- 4H-SiC in P63mc, -3% biaxial strain in the (0001) plane: DFT-LDA mean atomic volume 9.6 Å³/atom; vs measured: unstrained SiC (27-layer polytype, R3m): volume = 10.34 Å³/atom (diffraction)
- AgCuAu in I4mm, no. 107, under an applied pressure of 16 GPa: PET-OMat-S (machine-learned potential) mean atomic volume 14.3 Å³/atom